Calculated properties

C2H12BI3N2 (#11) by hybrid DFT (HSE06) => theoretical smallest direct band-gap energy Eg,dir 1.78 eV, theoretical fundamental gap including spin–orbit effects 1.67 eV, theoretical smallest direct gap including spin–orbit coupling (SOC) 1.67 eV
sodium strontium tantalum sulfide (NaSr3TaS6) (#167) by hybrid DFT (HSE06) => theoretical smallest direct band-gap energy Eg,dir 2.18 eV, theoretical fundamental gap including spin–orbit effects 2.01 eV, theoretical smallest direct gap including spin–orbit coupling (SOC) 2.01 eV
cesium lithium manganese sulfide (CsLiMnS2) (#119) by hybrid DFT (HSE06) => theoretical smallest direct band-gap energy Eg,dir 3.93 eV
DyPS3Se (#2) by hybrid DFT (HSE06) (remark: 4f levels left out) => theoretical smallest direct band-gap energy Eg,dir 2.92 eV
rubidium iron hafnium sulfide (RbFeHfS3) (#2) by hybrid DFT (HSE06) => theoretical smallest direct band-gap energy Eg,dir 0.90 eV, theoretical fundamental gap including spin–orbit effects 0.89 eV
AlO8Si3Tl (#2) by hybrid DFT (HSE06) => theoretical smallest direct band-gap energy Eg,dir 6.11 eV, theoretical fundamental gap including spin–orbit effects 5.75 eV, theoretical smallest direct gap including spin–orbit coupling (SOC) 5.87 eV
lithium thorium phosphide (Li5ThP3) (#63) by DFT (r2SCAN) => theoretical smallest direct band-gap energy Eg,dir 0.56 eV, theoretical fundamental gap including spin–orbit effects 0.51 eV
gallium aluminum sulfide (GaAlS3) (#12) by hybrid DFT (HSE06) => theoretical smallest direct band-gap energy Eg,dir 2.95 eV, theoretical fundamental gap including spin–orbit effects 2.91 eV
P2SiSr (#122) by hybrid DFT (HSE06) => theoretical smallest direct band-gap energy Eg,dir 1.92 eV, theoretical fundamental gap including spin–orbit effects 1.91 eV
FeO15P5 (#11) by hybrid DFT (HSE06) => theoretical smallest direct band-gap energy Eg,dir 2.51 eV
lead manganese chromium oxide (Pb2Mn2CrO9) (#2) by hybrid DFT (HSE06) => theoretical smallest direct band-gap energy Eg,dir 2.75 eV, theoretical fundamental gap including spin–orbit effects 2.64 eV
cesium potassium titanium bromide (CsK2TiBr6) (#1) by hybrid DFT (HSE06) => theoretical smallest direct band-gap energy Eg,dir 2.67 eV
Cs2LiCdBr5 (Cmc21) by r2SCAN+rVV10 => theoretical smallest direct band-gap energy Eg,dir 3.41 eV
C10H9BrN4OS (P-1) by hybrid DFT (HSE06) => theoretical smallest direct band-gap energy Eg,dir 3.27 eV, theoretical fundamental gap including spin–orbit effects 3.19 eV
C21H21ClSn (#146) by hybrid DFT (HSE06) => theoretical smallest direct band-gap energy Eg,dir 4.50 eV, theoretical fundamental gap including spin–orbit effects 4.43 eV, theoretical smallest direct gap including spin–orbit coupling (SOC) 4.47 eV
C2CuNaO10Ra4 (#121) by hybrid DFT (HSE06) => theoretical smallest direct band-gap energy Eg,dir 3.28 eV, theoretical fundamental gap including spin–orbit effects 2.71 eV, theoretical smallest direct gap including spin–orbit coupling (SOC) 3.25 eV
CsCoF4 (I4/mcm) by hybrid DFT (HSE06) => theoretical smallest direct band-gap energy Eg,dir 4.24 eV
As2MnS4 (#12) by r2SCAN+rVV10 => theoretical smallest direct band-gap energy Eg,dir 0.89 eV
calcium iron palladium oxide (Ca2FePdO6) (#12) by hybrid DFT (HSE06) => theoretical smallest direct band-gap energy Eg,dir 0.41 eV
InF (Aem2) by hybrid DFT (HSE06) => theoretical smallest direct band-gap energy Eg,dir 2.18 eV, theoretical fundamental gap including spin–orbit effects 1.56 eV
bismuth manganese oxide (Bi3Mn2O7) (#4) by hybrid DFT (HSE06) => theoretical smallest direct band-gap energy Eg,dir 2.72 eV, theoretical fundamental gap including spin–orbit effects 2.33 eV
TlHoS2 (R-3m) by hybrid DFT (HSE06) (remark: 4f levels left out) => theoretical smallest direct band-gap energy Eg,dir 3.23 eV, theoretical fundamental gap including spin–orbit effects 1.86 eV, theoretical smallest direct gap including spin–orbit coupling (SOC) 3.15 eV
rubidium silver cadmium selenide (RbAgCdSe2) (#67) by hybrid DFT (HSE06) => theoretical smallest direct band-gap energy Eg,dir 2.54 eV, theoretical fundamental gap including spin–orbit effects 2.29 eV
hexagonal sodium bismuthide (#194) by hybrid DFT (HSE06) => theoretical smallest direct band-gap energy Eg,dir 0.25 eV, theoretical fundamental gap including spin–orbit effects 0.00 eV [lab value: Na3Bi (6-layer polytype, P63/mmc): band gap 0.07 eV (film, 3 layers, 4.5 K, scanning tunnelling spectroscopy); Na3Bi (P63/mmc): band gap 0.3 eV (film, 2 layers, 5 K, scanning tunnelling spectroscopy)]
C13H9ClN4OS (#2) by hybrid DFT (HSE06) => theoretical smallest direct band-gap energy Eg,dir 3.58 eV, theoretical fundamental gap including spin–orbit effects 3.50 eV
Hf2CoRhSb2 (Pm) by hybrid DFT (HSE06) => theoretical smallest direct band-gap energy Eg,dir 1.27 eV, theoretical fundamental gap including spin–orbit effects 1.14 eV, theoretical smallest direct gap including spin–orbit coupling (SOC) 1.26 eV
Ba2HfP2N6 (R-3m) by hybrid DFT (HSE06) => theoretical smallest direct band-gap energy Eg,dir 2.34 eV, theoretical fundamental gap including spin–orbit effects 2.34 eV, theoretical smallest direct gap including spin–orbit coupling (SOC) 2.34 eV
Tl2Np2TiS6 (C2/m) by hybrid DFT (HSE06) => theoretical smallest direct band-gap energy Eg,dir 0.81 eV
Zr2Br3Cl3 (P-62m) by hybrid DFT (HSE06) => theoretical smallest direct band-gap energy Eg,dir 1.09 eV, theoretical fundamental gap including spin–orbit effects 1.02 eV
Sr(OH)2·H2O (Pmc21) by hybrid DFT (HSE06) => theoretical smallest direct band-gap energy Eg,dir 6.36 eV, theoretical fundamental gap including spin–orbit effects 6.32 eV
SCBO (#121) by hybrid DFT (HSE06) => theoretical smallest direct band-gap energy Eg,dir 3.86 eV
potassium thallium molybdenum oxide (KTlMo2O8) (#164) by hybrid DFT (HSE06) => theoretical smallest direct band-gap energy Eg,dir 4.69 eV, theoretical fundamental gap including spin–orbit effects 4.71 eV, theoretical smallest direct gap including spin–orbit coupling (SOC) 4.71 eV